First-principles data

r²SCAN predicts that trigonal Te (P3121) has a minimum optical phonon frequency ω_min at the Γ point (imaginary modes negative) of 82.33 1/cm.
GGA-PBE predicts that Pb3SeTe2 (P-3m1) (at 2 GPa) has a calculated direct gap Eg,dir of 0.581 eV.
MACE-MPA-0 (machine-learned potential) gives Zn6SeTe5 (P3m1) a formation energy of -0.5 eV atom⁻¹.
HSE predicts that Pb2SnSe3 (P-3m1) (at 1 GPa) has a calculated bandgap of 0.5 eV. As measured, Pb2SnSe3 (alloy, Fm-3m) has a band gap of 0.1 eV (film, doped, 2 K, infrared Landau-level magneto-spectroscopy).
GGA-PBEsol gives HfZrO3S (Pmm2) a conduction-band effective mass of 0.62 m_0.
MACE-MPA-0 (machine-learned potential) gives BaCaHfZrO6 (I-4) (+1% biaxial strain in the (100) plane, other dimensions held) a ΔE vs. the undeformed cell of 3.336 meV/atom and a direction-averaged in-plane stress σip (positive for tension) of 3.666 GPa.
r2SCAN+D4 gives GaAl4P4As (R3m) an average volume per atom of 21 Å^3/atom.
AM05 predicts that TiAu2 (I4/mmm) has a calculated bandgap of 0.0 eV.